Computed values

When SiC (3C, F-43m) is measured, the Debye temperature is 1200 K (300 K). When SiC (phase not stated) is measured, the transverse speed of sound is 7220 m/s (ceramic, sintered, high density plate, ultrasound). With GFN1-xTB (tight binding), we obtain for rock-salt SiC in Fm-3m a speed of sound (shear waves, polycrystal) of 7.508 km s⁻¹ and an elastic Debye temperature θD of 1172 K. With SevenNet-0 (machine-learned potential), we obtain for orthorhombic ScGeSbTe4 in Cmme, no. 67 a speed of sound (shear waves, polycrystal) of 1.873 km s⁻¹ and an elastic Debye temperature θD of 197.9 K. Calculations on orthorhombic SiGe in Imm2, no. 44 with r2SCAN+rVV10 yield a speed of sound (shear waves, polycrystal) of 3.999 km s⁻¹ and an elastic Debye temperature θD of 475.4 K. With PBEsol, we obtain for GaAlAs2 in Pmn21 a speed of sound (shear waves, polycrystal) of 2.987 km s⁻¹ and an elastic Debye temperature θD of 348.6 K. As measured, unstrained TaHf (alloy, Im-3m) has a Debye temperature of 151.6 K (calorimetric, low-temperature specific heat). Calculations on orthorhombic TaHf in Cmmm, no. 65 (constrained to the TiTa lattice) with PBEsol yield a speed of sound (shear waves, polycrystal) of 1.778 km s⁻¹ and an elastic Debye temperature θD of 232.5 K. Calculations on tetragonal Ga5P2As2Sb in I-4m2, no. 119 with LDA yield a speed of sound (shear waves, polycrystal) of 2.977 km s⁻¹ and an elastic Debye temperature θD of 350.6 K. In the lab, WO3 (phase not stated) shows a Debye temperature of 380 K (1 to 55 K, calorimetric, heat capacity). Calculations on h-WO3 in P6/mmm, no. 191 with revPBE yield a speed of sound (shear waves, polycrystal) of 4.237 km s⁻¹ and an elastic Debye temperature θD of 560.2 K. With GFN1-xTB (tight binding), we obtain for trigonal GeSi7C8 in P3m1, no. 156 a speed of sound (shear waves, polycrystal) of 6.302 km s⁻¹ and an elastic Debye temperature θD of 923.1 K. With PBE, we obtain for trigonal Al4PAs3 in P3m1, no. 156 a speed of sound (shear waves, polycrystal) of 3.488 km s⁻¹ and an elastic Debye temperature θD of 406.9 K. With PBEsol, we obtain for CsPbIClBr in Pmmm a speed of sound (shear waves, polycrystal) of 1.365 km s⁻¹ and an elastic Debye temperature θD of 131.2 K. With PBE, we obtain for monoclinic AlY6N7 in C2/m, no. 12 a speed of sound (shear waves, polycrystal) of 4.333 km s⁻¹ and an elastic Debye temperature θD of 592.5 K. Calculations on Ga5In3N8 in P3m1 with PBE yield a speed of sound (shear waves, polycrystal) of 3.482 km s⁻¹ and an elastic Debye temperature θD of 487.0 K. With PBE+U+D4, we obtain for Tl2AuCuO2 in C2/m (remark: doubtful: it relaxed to a cell whose proportions differ from the given one's by over 8%) a speed of sound (shear waves, polycrystal) of 0.777 km s⁻¹ and an elastic Debye temperature θD of 94.17 K. With WC, we obtain for tetragonal GaAlB2As4 in P-42m, no. 111 a speed of sound (shear waves, polycrystal) of 3.615 km s⁻¹ and an elastic Debye temperature θD of 454.9 K. With PBEsol, we obtain for orthorhombic RuTeSe in Pmn2_1, no. 31 a speed of sound (shear waves, polycrystal) of 3.046 km s⁻¹ and an elastic Debye temperature θD of 369.8 K. Calculations on orthorhombic GeZrO4 in Cmmm, no. 65 with r2SCAN yield a speed of sound (shear waves, polycrystal) of 4.470 km s⁻¹ and an elastic Debye temperature θD of 664.4 K. Measurements on Ag (Fm-3m) find a transverse speed of sound of 1610 m/s (298 K) and a Debye temperature of 226 K (fcc, calorimetric, low-temperature limit). With PBEsol, we obtain for fcc Ag a speed of sound (shear waves, polycrystal) of 1.808 km s⁻¹ and an elastic Debye temperature θD of 237.5 K. Calculations on orthorhombic Hg2MgCdSTe3 in Aem2, no. 39 with PET-OMat-S (machine-learned potential) yield a speed of sound (shear waves, polycrystal) of 1.496 km s⁻¹ and an elastic Debye temperature θD of 155.4 K. With PET-MAD-S 1.6 (machine-learned potential), we obtain for monoclinic Na3F2Cl in C2/m, no. 12 a speed of sound (shear waves, polycrystal) of 2.564 km s⁻¹ and an elastic Debye temperature θD of 342.6 K. As measured, Ge (cubic, Fd-3m) has a transverse speed of sound of 3.207 km/s (0 K). As measured, Ge (diamond, Fd-3m) has a Debye temperature of 370 K. Calculations on 2H-Ge with PET-MAD-S 1.6 (machine-learned potential) yield a speed of sound (shear waves, polycrystal) of 2.694 km s⁻¹ and an elastic Debye temperature θD of 312.5 K. As measured, InP (F-43m) has a transverse speed of sound of 3.1 km/s and a Debye temperature of 321 K. Calculations on wurtzite InP in P63mc with PBEsol yield a speed of sound (shear waves, polycrystal) of 2.586 km s⁻¹ and an elastic Debye temperature θD of 292.4 K. With PBE+D3(BJ), we obtain for monoclinic Al2PCl2Br in P2/m, no. 10 a speed of sound (shear waves, polycrystal) of 1.721 km s⁻¹ and an elastic Debye temperature θD of 191.8 K. With PET-OMAD-S (machine-learned potential), we obtain for triclinic Al3GaSc2N6 in P-1, no. 2 a speed of sound (shear waves, polycrystal) of 5.825 km s⁻¹ and an elastic Debye temperature θD of 903.2 K. Calculations on InPO4 in Cmmm with PBE yield a speed of sound (shear waves, polycrystal) of 3.999 km s⁻¹ and an elastic Debye temperature θD of 610.7 K.